Simulation summary

At the PW91 level, LiMgPt₄ (space group No. 174) shows a density of states within about 0.2 eV of the Fermi energy of 0.492 states/eV per atom.

According to HSE03, a two-dimensional structure of FeTe has a highest spin moment of any atom of 2.928 μ_B.

According to rigid-ion Morse (force field), NiO (space group No. 166) (+3% biaxial strain in the (0001) plane) has a ΔE vs. the undeformed cell of 18.42 meV atom⁻¹ and an avg. in-plane stress (+ = tension) of 10.22 GPa.

At the r2SCAN meta-GGA level, a two-dimensional structure of TaO₂ shows a work function of 6.93 eV.

At the HSE06 hybrid DFT level, a two-dimensional structure of Nb₂Se₂STe (on the lattice of Mo2Se2STe) shows a calculated bandgap of 0.00 eV.

At the RPBE level, CoPtAl₂ (space group No. 123) (-1% biaxial strain in the (001) plane) shows a net magnetic moment μ of 0.20 μB per atom.

At the DFT-LDA level, 1T-Li₂MnO₂ shows an atomic volume of 8.9 Å³/atom. In the lab, it shows a volume of 9.38 Å³/atom (diffraction).

According to r2SCAN meta-GGA, ferroelectric orthorhombic HfO₂ has a Voigt–Reuss–Hill shear modulus of 118.9 GPa, a Hill Young's modulus EH of 302.8 GPa, a ν_VRH of 0.274, a longitudinal sound velocity vl (polycrystalline) of 6.037 km/s and a transverse acoustic velocity vT in polycrystalline form of 3.369 km/s. As measured, HfO2 (P21/c) has a shear modulus of 109.2 GPa (powder, sonic resonance at room temperature). As measured, HfO2 (phase not stated) has a Young's modulus of 220 GPa and a Poisson's ratio of 0.25 (bulk value).

According to GGA-PBEsol, rock-salt ScN (space group No. 225) has a density of states at the Fermi level of 0.027 states/eV per atom.

According to PET-OMat-S (machine-learned potential), TaTiSi₂ (space group No. 65) (-3% biaxial strain in the (001) plane) has an atomic volume of 14.9 Å³/atom.

At the r²SCAN+rVV10 level, InAuSb₂ (space group No. 156) shows a ΔHf of 0.07 eV per atom.

At the HSE06@PBE level, LiAgAu2Cl8 (space group P-1) shows a calculated min. direct gap of 2.494 eV.

According to GGA-PBEsol, In₂GaAlO₆ (space group No. 8) (+6.75% shear strain between [100] and [010]) has a harmonic mean of the directional hole effective masses of 2.696 m₀, a ΔE vs. the undeformed cell of 7.866 meV atom⁻¹ and a shear component of the stress tensor of 3.346 GPa.

At the GGA-PBEsol level, InGaS₂ (space group No. 31) shows an atomic volume of 21.3 Å³/atom.

At the GGA-PBE level, Cu₆ZnBi (space group No. 25) shows a ΔHf of 0.09 eV per atom.

According to GGA-PBE, Hg₅S₄Se (space group No. 160) has an atomic volume of 28.2 Å³/atom.

According to r2SCAN meta-GGA, SrSnS₂ (space group No. 14) has an avg. NN distance at the Sr site (6 neighbors) of 3.043 Å.

At the GGA-PBEsol level, InGaAl₂O₆ (space group No. 146) shows an εs of 12.9.

At the GGA-PBE level, Mn5CoPd10Sn4 (space group R-3m) shows a net magnetic moment μ of 1.15 μB per atom.

According to rev-vdW-DF2, AlB3N4 (space group Pmm2) (at 4.5 GPa) has a calculated min. direct gap of 2.803 eV.

According to GGA-PBE, TaVSe₅ (space group No. 107) has a mass per unit volume of 3.931 g/cc, a mean nearest-neighbour distance of 2.375 Å, a cell parameter a of 6.662 Å, a unit-cell parameter c of 11.93 Å and an avg. NN distance at the Se site (2 neighbors) of 2.422 Å.

According to r²SCAN+SOC, InAl₂As₂Bi (space group No. 156) (on the lattice of InAl2As2Sb) has a density of states within about 0.2 eV of the Fermi energy of 0.134 states/eV per atom.

According to MACE-MPA-0 (machine-learned potential), MnPtFe6 (space group P4/mmm) has a ΔHf of 0.01 eV per atom.

At the GW (G0W0@PBE) level, InAlN₂ (space group No. 156) shows a calculated bandgap of 1.90 eV. In experiments on Al0.5In0.5N (alloy, wurtzite, P63mc), the optical gap is 2.56 eV (film, sputtered on sapphire, degenerate n-type 10^20-10^21 cm-3, Burstein-Moss shifted).